Simulation summary

At the PET-OMat-S (machine-learned potential) level, Co$_{2}$GeNi$_{2}$Si$_{3}$ (Pm, no. 6) (remark: without LO-TO splitting) shows a maximum zone-center phonon frequency (no LO-TO splitting) of 399 cm^-1.

At the PET-OMat-S (machine-learned potential) level, Co$_{2}$FeTe$_{4}$ (C2/m, no. 12) (remark: without LO-TO splitting) shows a maximum zone-center phonon frequency (no LO-TO splitting) of 219 cm^-1.

According to PBE+D3(BJ), 2H-Se$_{2}$W (biaxially strained by -1.2% in the (0001) plane) (remark: without LO-TO splitting) has a maximum zone-center phonon frequency (no LO-TO splitting) of 308 cm^-1. Measurements on unstrained Se2W (P63/mmc) find a highest zone-centre phonon of 310 cm⁻¹ (resonant Raman scattering).

According to GGA-PBEsol, CaCl2-type Br$_{2}$Ca (Pnnm, no. 58) (uniaxial strain ε = -0.5% along [010]) (remark: without LO-TO splitting) has a maximum zone-center phonon frequency (no LO-TO splitting) of 213 cm^-1.

At the rVV10 level, As$_{2}$B$_{3}$GaN$_{2}$ (Pmm2, no. 25) (remark: without LO-TO splitting) shows a maximum zone-center phonon frequency (no LO-TO splitting) of 1378 cm^-1.

According to EAM (force field), NiPd (P$\bar{6}$m2, no. 187) (remark: without LO-TO splitting) has a maximum zone-center phonon frequency (no LO-TO splitting) of 248 cm^-1.

According to Tersoff (force field), Ge$_{5}$Si$_{3}$ (P$\bar{4}$3m, no. 215) (biaxially strained by +1% in the (001) plane) (remark: without LO-TO splitting) has a maximum zone-center phonon frequency (no LO-TO splitting) of 436 cm^-1.

At the Tersoff (force field) level, Ge$_{3}$Si (P3m1, no. 156) (remark: without LO-TO splitting) shows a maximum zone-center phonon frequency (no LO-TO splitting) of 427 cm^-1.